Simulation summary

Within DFT-PBE, YScInN$_3$ (P3m1) ([11-20], [0001] shear strain component = +2.4%) is found to have a wavenumber of the lowest-lying optical phonon at the Brillouin zone centre (negative if imaginary) of 92.98 cm-1. Within HSE06@PBE, Ga2AlN3 (Cmc21) (-0.8% biaxial strain in the (001) plane) is found to have a calculated E$_g$ (direct) of 4.029 eV. Measurements on Ga2AlN3 (alloy, P63mc) find a band gap of 4.09 eV (film, photoluminescence peak). LaInGa$_2$S$_6$ (P4/mmm) was studied in SevenNet-l3i5 (machine-learned potential) (remark: doubtful: it relaxed to a cell whose proportions differ from the given one's by over 8%), where its ΔH$_f$ equals -0.66 eV per atom. Within DFT-r2SCAN, K6NbVSe8 (R3) is found to have an electron band mass of 1.41 m_0. ScGeSbTe$_4$ (R3m) (+2% biaxial strain parallel to (0001)) was studied in r²SCAN+rVV10, where its E$_{strain}$ equals 5.554 meV atom⁻¹ and its avg. in-plane stress (+ = tension) equals 1.462 GPa. Within DFT-PBEsol, HfZrNbN$_3$ (P-3m1) (+1.5% biaxial strain parallel to (0001)) is found to have a lattice parameter a of 3.215 Å, a lattice parameter c of 15.25 Å, a crystal density of 9.841 g/cm3, an average distance from each atom to its closest neighbor of 2.234 Å, a shortest N nearest-neighbour distance of 2.217 Å and a maximum first-shell bond length around nitrogen of 2.295 Å. β-gallia (-0.75% biaxial strain parallel to (010)) was studied in GFN1-xTB (tight binding), where its volume equals 11.1 Å³ per atom. In experiments on unstrained Ga2O3 (C2/m), the volume is 10.44 Å³/atom (273 K, diffraction). Within PBE+D3(BJ), HfVSe$_4$ (P2/m) (-1.5% biaxial strain parallel to (100)) is found to have a volume of 21.0 Å³ per atom.